DFT results

Compound; Space group; Functional; Remark; Bulk elastic modulus [GPa]; observed
Sr3NiAg; C2/m, no. 12; MACE-MPA-0 (machine-learned potential); -; 17; -
Zn5Se2Te3; Imm2, no. 44; MACE-MPA-0 (machine-learned potential); -; 47; -
Ba4IrCuZn2; P-6m2, no. 187; DFT-PBEsol; -; 19; -
SrAg4Zn; P-6m2; DFT-r2SCAN; -; 69; -
Co8ZnCdSi6; R3, no. 146; PET-OMat-S (machine-learned potential); -; 182; -
CdSe; P42/mnm, no. 136; DFT-PBEsol; -; 48; CdSe (wurtzite, P63mc): bulk modulus = 53 GPa
V6CoRh; Pm-3, no. 200; DFT-HSE06; -; 247; -
Fe2Ir2O7; Fd-3m; DFT-PBEsol; not the ground state; 190; -
Sc6Sb2P; P-62m, no. 189; DFT-HSE06; -; 89; -
PdAg4Sn; C2/m, no. 12; DFT-PBEsol; -; 120; -
YAl; Pm-3m, no. 221; DFT-r2SCAN; -; 66; -
wurtzite AlAs; -; DFT-PBEsol; -; 72; AlAs (zincblende, F-43m): bulk modulus = 74 GPa
K2ThAu2Te4; C2/m, no. 12; DFT-PBEsol; -; 19; -
Sc4TiIr5; P4/mmm, no. 123; DFT-PBEsol; -; 188; -
NbCoC2; P4/mmm; DFT-PBEsol; -; 299; -
Nb2Ir9Rh; P4/mmm, no. 123; DFT-HSE06; -; 357; -
Si3GeC4; Amm2, no. 38; DFT-r2SCAN; -; 203; -
CoCu7Pd; Imm2, no. 44; EAM (force field); -; 126; -
Mn5Fe; Cmmm, no. 65; DFT-PBEsol; doubtful; 200; -
SrPtTeO6; P312, no. 149; DFT-PBEsol; -; 104; -
LaCuAu2; Cmcm; DFT-PBEsol; -; 90; -
Ag2ZnBr4; P-42m, no. 111; PET-OMat-S+D3(BJ) (machine-learned potential); -; 18; -
MgIr2O6; P42/mnm, no. 136; DFT-PBEsol; -; 224; -
Mg3CdTa4Cu16; P-43m, no. 215; PET-OMAD-S (machine-learned potential); -; 140; -